Task: estimate the r2SCAN+rVV10, against HSE06's band edges result for the point defect Hf_Nb in NbSe2Cl2 (P-1).
Answer: donor level below the CBM 1.58 eV, acceptor ionization energy ΔEA from the valence band edge 1.58 eV and deepest defect level measured from the nearest band edge 0.29 eV

Q: What does r2SCAN+rVV10 give for Sc4Sb3Te (Cmmm)?
A: The surface energy for the energetically favored orientation and termination is 0.64 J m⁻² and the electron work function for the energetically most favorable surface orientation and termination is 3.57 eV.

Task: estimate the DFT-r2SCAN result for Li5Cu2Ni3O10 (P-1).
Answer: atomic volume 8.4 A^3/atom

Task: estimate the r2SCAN+rVV10 result for RbNa2P (Pmmn).
Answer: crystallographic density Dx 2.30 g/cm3, energy relative to competing phases 13 meV atom⁻¹ and cohesive energy of the solid 2.07 eV/atom

Q: What does DFT-r2SCAN give for MnSn2 (I4/mcm) (remark: with spin-orbit coupling)?
A: The energy relative to competing phases is 52 meV atom⁻¹.

Q: What does DFT-r2SCAN give for the (310) surface of Mn3GaC (Pm-3m)?
A: The γ_surf is 1.72 J m⁻².

Task: estimate the DFT-r2SCAN result for B1 BaTe.
Answer: enthalpy of formation -2.12 eV/atom
In the lab, it shows a formation enthalpy of -269.6 kJ/mol.

Q: What does DFT-r2SCAN give for the (111) surface of ScMnPt6 (P4/mmm)?
A: The workfunction is 4.62 eV.

Q: What does DFT-r2SCAN give for ordered Mg0.2Zn0.8S (Cmc21)?
A: The calculated smallest direct gap is 3.02 eV.

Q: What does DFT-r2SCAN give for Ho2Sn2O7 (Fd-3m)?
A: The elastic shear modulus is 104 GPa and the modulus of elasticity in tension is 262 GPa.

Task: estimate the DFT-r2SCAN result for ordered ZnSe0.875S0.125 (F-43m).
Answer: elastic shear modulus 31 GPa and modulus of elasticity in tension 80 GPa

Q: What does r2SCAN+rVV10 give for Sn2Sb2Se5 (P-3m1)?
A: The enthalpy of formation is -0.34 eV/atom.
Measurements on Sn2Sb2Se5 (phase not stated) find a formation enthalpy of -338.6 kJ/mol (298 K, EMF).

Task: estimate the DFT-HSE06 result for NiSnF4 (P-1).
Answer: maximum local magnetic moment 1.76 μB, magnetic polarization J 0.00 T and E(lowest non-FM order) − E(FM) -12 meV per magnetic atom

Task: estimate the r2SCAN+D4 result for orthorhombic SiAs2 (Pbam).
Answer: interlayer sliding barrier 0.72 meV Å⁻²

Task: estimate the DFT-r2SCAN result for ordered AlAs0.5P0.5 (P-4m2).
Answer: crystallographic density Dx 3.06 g/cm3, energy relative to competing phases 7 meV atom⁻¹ and cohesive energy of the solid 4.04 eV/atom

Task: estimate the DFT-PBEsol result for La23PtAl72 (P-6m2).
Answer: atomic volume 21.4 A^3/atom

Task: estimate the DFT-r2SCAN result for the (011) surface of La3ZnSi3 (Cmcm).
Answer: γ_surf 0.89 J m⁻²

Q: What does DFT-r2SCAN give for Fe3Ga4 (C2/m)?
A: The maximum local magnetic moment is 2.54 μB, the magnetic polarization J is 0.00 T, the magnitude of the spin polarization at the Fermi level is 0.00 % and the E(lowest non-FM order) − E(FM) is -9 meV per magnetic atom.
When Fe3Ga4 (C2/m) is measured, the ordered moment is 1.5 μB (base-centered monoclinic, for Fe, SQUID magnetometry) and the net moment is 0.643 μB/atom (at a low temperature, from the saturation magnetisation, on a single crystal).

Task: estimate the DFT-r2SCAN result for Sr3Al2N4 (Pnna).
Answer: enthalpy of formation -1.21 eV/atom

Task: estimate the DFT-r2SCAN result for MgZrN2 (I41/amd).
Answer: crystallographic density Dx 5.22 g/cm3, energy relative to competing phases -111 meV atom⁻¹ and cohesive energy of the solid 5.85 eV/atom

Task: estimate the DFT-r2SCAN result for SnBrCl (Pnma).
Answer: magnetic moment 0.00 μ_B/atom

Q: What does r2SCANh give for LaAsTe (Pnma)?
A: The calculated band gap is 0.54 eV.

Q: What does DFT-r2SCAN give for the (310) surface of antiperovskite Ni3CdC (Pm-3m) (no spin)?
A: The γ_surf is 1.81 J m⁻².

Task: estimate the MS2 result for the point defect O_i in ordered Hf0.5Ti0.5Pd3 (P63/mmc) (remark: sensitive to the k-mesh).
Answer: binding energy of a single interstitial O atom 0.83 eV

Q: What does r2SCAN+rVV10 give for the (100) surface of Tl2Cu2SnTe4 (Fmm2) (remark: perhaps lowered by a distortion)?
A: The γ_surf is 0.34 J m⁻².

Q: What does the study of adsorption in HSE06+D4 (starting from r2SCAN's structures) give for the (100) surface of Pd6Se (Pnma)?
A: The C adsorption energy (HSE06+D4) is 0.61 eV.

Q: What does DFT-r2SCAN give for α-Zr2O(PO4)2?
A: The crystallographic density Dx is 3.72 g/cm3, the energy relative to competing phases is -25 meV atom⁻¹ and the cohesive energy of the solid is 6.45 eV/atom.

Q: What does DFT-r2SCAN give for Ba3Er2O5Cl2 (I4/mmm)?
A: The enthalpy of formation is -3.38 eV/atom.

Task: estimate the DFT-HSE06 result for Cu2HgSnSeS3 (Cm).
Answer: calculated smallest direct gap 0.62 eV and calculated band gap in the presence of spin-orbit coupling 0.61 eV

Q: What does r2SCANh give for Bi7GaSi8O28 (C2)?
A: The magnetic moment is 0.00 μ_B/atom.

Task: estimate the DFT-r2SCAN result for Ho2MgSi2 (P4/mbm).
Answer: atomic volume 21.2 A^3/atom

Q: What does r2SCAN+rVV10 give for Ba3HfTa4O15 (Pc)?
A: The atomic volume is 13.9 A^3/atom.